MgCdCu<sub>3</sub>Ga (space group P6<sub>3</sub>mc, #186) / PET-OMAD-S (machine-learned potential) / formation energy: -0.18 eV per atom
Ca<sub>3</sub>Hf<sub>2</sub>S<sub>7</sub> (space group I4/mmm, #139), on the lattice of Ca3Hf2Se7 / PBEsol / theoretical smallest direct gap: 0.982 eV
Cs<sub>2</sub>LiBiCl<sub>6</sub> (space group Fm-3m, #225), on the lattice of Cs2LiInCl6 / r²SCANh / theoretical smallest direct gap: 5.090 eV
MoIrSi (space group Pnma, #62) / r2SCAN / density: 12.41 g/cm³ / mean distance to the nearest neighbour: 2.400 Å / lattice constant a: 6.182 Å / lattice constant b: 3.868 Å / lattice constant c: 7.079 Å / mean distance from the Ir site to its 4 nearest neighbours: 2.393 Å
LiCd<sub>2</sub>InSe<sub>4</sub> (space group I-42m, #121), +3% biaxial strain in the (001) plane, other dimensions held / HSE06 / mean distance to the nearest neighbour: 2.649 Å / shortest distance from Li to its first shell of neighbours: 2.668 Å / longest distance from Li to its first shell of neighbours: 2.668 Å
ZrNi<sub>2</sub>Sb<sub>2</sub> (space group I4/mmm, #139) / r2SCAN / reflectance at 589 nm: 51.07 % / refractive index at 589 nm: 2.885 / extinction coefficient at 589 nm: 2.914 / refractive index at 193 nm: 1.757 / extinction coefficient at 193 nm: 2.159
Nb<sub>2</sub>TiN<sub>3</sub> (space group Immm, #71), +3% biaxial strain in the (100) plane / PBEsol / volume: 10.5 Å³ per atom
Hf<sub>3</sub>Ge<sub>2</sub> (space group P4/mbm, #127), -2.4% biaxial strain in the (001) plane / r2SCAN / density of states within about 0.2 eV of the Fermi level: 0.580 states/eV per atom / energy relative to the unstrained cell: 20.40 meV/atom / mean in-plane stress, positive in tension: -7.518 GPa
FeAuPdMn (space group I-4m2, #119) / PET-OMat-S (machine-learned potential) (remark: without LO-TO splitting) / highest zone-center phonon frequency: 210 cm⁻¹
Hf<sub>4</sub>Fe<sub>3</sub>Rh (space group P4/mmm, #123) / r2SCAN / density of states within about 0.2 eV of the Fermi level: 0.514 states/eV per atom / shear modulus (Hill average): 71.69 GPa / Young's modulus (Hill average): 187.6 GPa / elastic constant C11: 268.4 GPa / elastic constant C12: 107.0 GPa / elastic constant C13: 114.5 GPa
CoReS4 (space group Cmmm) / PBEsol / density of states within about 0.2 eV of the Fermi level: 0.871 states/eV per atom
Sr2Mg2SiGe (space group Pmc21), on the lattice of Ba2Mg2SiGe / HSE06 / theoretical band gap: 0.40 eV
SnGeSSe<sub>3</sub> (space group P3m1, #156), +1.6% biaxial strain in the (0001) plane / rev-vdW-DF2 (remark: doubtful: it relaxed to a cell whose proportions differ from the given one's by over 8%) / energy relative to the unstrained cell: 3.465 meV/atom / mean in-plane stress, positive in tension: 0.920 GPa
Cu2ZnCdGa2S6 (space group P1), -1.2% biaxial strain in the (001) plane / r2SCAN / hole mass (harmonic mean over directions): 0.509 m_e / energy relative to the unstrained cell: 2.785 meV/atom / mean in-plane stress, positive in tension: -1.910 GPa
TaPt<sub>2</sub>Al<sub>2</sub>Ge (space group I4/mmm, #139) / r2SCAN / formation energy: -0.53 eV per atom
Ba3O (space group Cmme) / LDA / density of states within about 0.2 eV of the Fermi level: 1.196 states/eV per atom
Sc3Mn2PtGe3 (space group Amm2), spins ferromagnetic / r²SCAN+rVV10 / net magnetic moment: 0.84 μB per atom
Al4NAs3 (space group Amm2), at 4 GPa / PET-MAD-S 1.6 (machine-learned potential) / volume: 18.4 Å³ per atom
Al<sub>5</sub>Ga<sub>3</sub>N<sub>4</sub>As<sub>4</sub> (space group Cm, #8) / PET-MAD-S 1.6 (machine-learned potential) / lowest optical phonon at the zone centre (negative if imaginary): 55.31 cm⁻¹
zircon-type ScVO<sub>4</sub>, -1.5% biaxial strain in the (110) plane / MACE-MPA-0 (machine-learned potential) / volume: 12.1 Å³ per atom [experiment: unstrained ScVO4 (I41/amd): volume 11.79 Å³/atom (296 K, diffraction)]
SnSiO<sub>4</sub> (space group P312, #149), +3% biaxial strain in the (0001) plane, other dimensions held / CHGNet 0.3.0 (machine-learned potential) / energy relative to the unstrained cell: 18.41 meV/atom / mean in-plane stress, positive in tension: 4.789 GPa
SrPdAl (space group P-62m, #189) / PET-OMat-S (machine-learned potential) / elastic constant C44: 33.20 GPa / Poisson's ratio (Hill average): 0.351 / longitudinal speed of sound in a polycrystal: 3.914 km/s / transverse speed of sound in a polycrystal: 1.874 km/s / elastic Debye temperature: 221.4 K
CrIr7 (space group Fm-3m), +3% biaxial strain in the (111) plane, other dimensions held / PBEsol+DMFT / largest lasting moment of a d shell in the paramagnet: 1.871 μB / largest instantaneous moment of a d shell: 2.724 μB / mass enhancement of the quasiparticles: 1.971
MnCo4Pd4 (space group I4/mmm) / WC / net magnetic moment: 1.33 μB per atom
Fe<sub>2</sub>Sb<sub>3</sub> (space group R-3c, #167) / BLYP / density of states within about 0.2 eV of the Fermi level: 0.717 states/eV per atom / spin polarisation near the Fermi level: -23.57 % / largest spin moment on one atom: 0.635 μB
CTe2 (space group Cmce) / rVV10 / lowest optical phonon at the zone centre (negative if imaginary): 30.21 cm⁻¹
Sc4SeSTe4 (space group Pm) / OFR2 / hole mass (harmonic mean over directions): 0.288 m_e
V<sub>2</sub>B (space group I4/mcm, #140), at 10 GPa / WC / theoretical band gap: 0.00 eV
Cs<sub>2</sub>AgBiCl<sub>6</sub> double perovskite, -0.75% biaxial strain in the (001) plane / r2SCAN / volume: 31.3 Å³ per atom [experiment: unstrained Cs2AgBiCl6 (Fm-3m): volume 31.43 Å³/atom (293 K, diffraction)]
alpha-Bi2O3 (space group P21/c), -1% uniaxial strain along [100] / r2SCAN / hole mass (harmonic mean over directions): 1.175 m_e / energy relative to the unstrained cell: 0.333 meV/atom / uniaxial stress, positive in tension: -0.655 GPa
AgRuNi<sub>2</sub>C (space group P4/mmm, #123) / AM05 / formation energy: 0.24 eV per atom
CaCuFeGe<sub>2</sub> (space group I-4m2, #119), +1.2% biaxial strain in the (001) plane / optB88-vdW (remark: not the ground state) / density of states within about 0.2 eV of the Fermi level: 0.691 states/eV per atom / spin polarisation near the Fermi level: -28.71 % / largest spin moment on one atom: 1.942 μB